{"formula": "Na2SnCl4F2", "sg": "C2/m", "xc": "DFT-PBEsol", "atomic volume [Å3/atom]": 21}
{"formula": "NiPdAg2O4", "sg": "P2/m", "xc": "DFT-r2SCAN", "remark": "doubtful: the cell and its end members may not have kept one structure", "mixing enthalpy with respect to P2/m PdAgO2 and P2/m NiAgO2 [meV per atom]": 36.71}
{"formula": "Ni2As", "sg": "Immm", "xc": "DFT-HSE06", "density of states within about 0.2 eV of the Fermi energy [states/eV per atom]": 0.361, "average band velocity magnitude at E_F [10⁵ m/s]": 6.765}
{"formula": "coloradoite (HgTe)", "case": "under biaxial strain of -1.5% in the (001) plane", "xc": "DFT (LDA)", "remark": "without LO-TO splitting", "highest optical phonon frequency at Γ [1/cm]": 122, "experimental value": "HgTe (zinc blende, F-43m): highest zone-centre phonon = 116 cm⁻¹ (film, 1.5 K, resonant Raman scattering)"}